Calculated properties

PBE+U gives Ba3Nb2VO9 (P-3m1) a total magnetic moment per atom of 0.20 μB/atom.
r2SCAN meta-GGA gives InAl₅N₅P (P3m1) a heat of formation of -1.06 eV per atom.
When IrGa (Pm-3m) is measured, the formation enthalpy is -86.6 kJ/mol (give or take 0.019, by direct synthesis calorimetry). PET-OMat-S (machine-learned potential) gives CsCl-type IrGa (Pm-3m) a heat of formation of -0.38 eV per atom.
r2SCAN meta-GGA predicts that LuBiTi2O6 (P4/mmm) (at 2 GPa) has a D(E) averaged from about 0.2 eV below to about 0.2 eV above E_F of 0.609 states/eV per atom.
Stillinger-Weber (force field) gives ZnCd2Hg3S3Te3 (Cm) (+1% biaxial strain in the (001) plane, other dimensions held) an E_strain of 2.409 meV per atom and an average of the two in-plane principal stresses (tension taken as positive) of 1.339 GPa.
revTPSS predicts that ZrTi₅C₂N₂ (C2) (remark: doubtful: it includes the strain energy of another functional's geometry) has a heat of formation of -1.14 eV per atom.
Measurements on unstrained MoTe2 (P63/mmc) find a volume of 24.96 Å³/atom (diffraction). DFT-LDA predicts that 2H-MoTe2 (P63/mmc) (+2% biaxial strain in the (0001) plane) has a mean atomic volume of 25.5 Å^3/atom.
GGA-PBE predicts that ordered Ni₃Ge₀.₅Si₀.₅ (P4/mmm) ((001) biaxial strain, ε = -1%) (remark: doubtful) has a D(E) averaged from about 0.2 eV below to about 0.2 eV above E_F of 0.485 states/eV per atom.
GGA-PBE predicts that Ni₇Al₂Ge₂ (P-6m2) ((0001)-plane biaxial strain: -2.25%, cell clamped out of plane) has a D(E) averaged from about 0.4 eV below to about 0.4 eV above E_F of 0.480 states/eV per atom.
GGA-PBEsol gives La2TiCoS6 (Fm-3m) a D_calc of 5.080 g/cm^3, a mean nearest-neighbour distance of 2.426 Å, a unit-cell parameter a of 9.103 Å and an avg. NN distance at the Co site (6 neighbors) of 2.211 Å.
optB88-vdW predicts that AgSbTi₂O₆ (R3) has a heat of formation of -2.40 eV per atom.
GGA-PBE gives NaAgCl₂ (P-3m1) a m_h* (harmonic average over directions) of 1.356 m_0.
GGA-PBEsol gives ordered Mg₀.₂Hg₀.₈S (I-4) (-3% [110] uniaxial strain) an E_strain of 2.434 meV per atom and a uniaxial stress σ (positive in tension) of -0.979 GPa.
r2SCAN meta-GGA predicts that α-sodium molybdate has an effective mass of electrons of 5.12 m_0.
When unstrained NaFeO2 (Pna21) is measured, the volume is 13.60 Å³/atom (diffraction). GGA-PBE gives sodium ferrite (NaFeO₂) (C2/m) ((100) biaxial strain, ε = -1%) a mean atomic volume of 10.7 Å^3/atom.
PBE+U gives ilmenite (TiFeO₃) a total magnetic moment per atom of 0.80 μB/atom.
GGA-PBEsol predicts that Zn₃PSb (Pmm2) ((001) biaxial strain, ε = +2.4%) (remark: doubtful) has an E_strain of 6.492 meV per atom.
GGA-PBEsol gives CrWVO₆ (P-42₁m) ((001) biaxial strain, ε = -1.2%) a D(E) averaged from about 0.4 eV below to about 0.4 eV above E_F of 0.374 states/eV per atom, a spin polarization near the Fermi level of 47.04 %, a maximum atom-resolved spin moment of 2.709 μ_B, an E_strain of 3.991 meV per atom and an average of the two in-plane principal stresses (tension taken as positive) of -4.848 GPa.
SevenNet-0 (machine-learned potential) gives In2GeSiO7 (Cm) (-0.8% biaxial strain in the (100) plane) an E_strain of 0.970 meV per atom and an average of the two in-plane principal stresses (tension taken as positive) of -1.509 GPa.
As measured, unstrained AlP (sphalerite, F-43m) has an electronic permittivity of 7.5 (derived from refractive index measurements). As measured, unstrained AlP (zincblende, F-43m) has a refractive index of 3 (298 K). GGA-PBEsol gives zinc-blende aluminum phosphide (+3% [001] uniaxial strain) a lowest ω_opt(Γ) (< 0 if imaginary) of 427.1 cm⁻¹, an average ε_∞ of 8.380, an isotropically averaged refractive index n(λ → ∞) of 2.895 and a signed birefringence (n_ε − n_ω) of 0.038.
rev-vdW-DF2 predicts that Li2ClI (P4mm) has a lowest ω_opt(Γ) (< 0 if imaginary) of 114.6 cm⁻¹.
PBE+D3(BJ) predicts that a sheet of Sb2S3 (on the lattice of Sb2Se3) has a m_h* (harmonic average over directions) of 0.726 m_0.
In the lab, FeB (Pnma) shows a saturation moment per atom of 0.56 μB (extrapolated to 0 K). GGA-PBE gives beta-FeB (Pnma) a total magnetic moment per atom of 0.58 μB/atom.
In experiments on unstrained Sb2SeTe2 (rhombohedral tetradymite-type, R-3m), the highest zone-centre phonon is 168 cm⁻¹ (300 K, polarised micro-Raman). PBE+D4 predicts that tetradymite-type Sb₂SeTe₂ (+2.25% [11-20] uniaxial strain) (remark: without LO-TO splitting) has a highest optical phonon frequency at Γ of 178 cm⁻¹.
GGA-PBEsol gives ordered Co₂Ge₀.₅Si₀.₅ (Pmc2₁) a total magnetic moment per atom of 0.20 μB/atom.
HSE03 predicts that a sheet of InGaSSe (+1% uniaxial strain along a shortest lattice vector) has a theoretical E_g (direct) of 1.973 eV.
PET-MAD-S 1.6 (machine-learned potential) gives Rb₂PbCdBr₆ (P4/mmm) a heat of formation of -1.52 eV per atom.
r2SCAN meta-GGA gives titanium aluminide (TiAl) (P-6m2) ((11-20) biaxial strain, ε = -1.6%) (remark: without LO-TO splitting) a highest optical phonon frequency at Γ of 368 cm⁻¹.
GGA-PBEsol gives ordered Mg₀.₇₅Zn₀.₂₅F₂ (C2/m) a mean atomic volume of 11.1 Å^3/atom.
optB88-vdW predicts that B1 zirconium nitride (-0.75% [001] uniaxial strain) (remark: without LO-TO splitting) has a highest optical phonon frequency at Γ of 498 cm⁻¹.
GGA-PBEsol predicts that TiNb₃Cu₆Al₂ (P-3m1) has a mean atomic volume of 14.0 Å^3/atom.
PBE+D3(BJ) predicts that HfSnS₂Se₂ (P3m1) has a unit-cell parameter a of 3.706 Å, a c of 11.89 Å, a D_calc of 6.095 g/cm^3, a mean nearest-neighbour distance of 2.610 Å, a shortest S–neighbor distance in the first coordination shell of 2.546 Å and a first-shell S bond distance (max.) of 2.598 Å.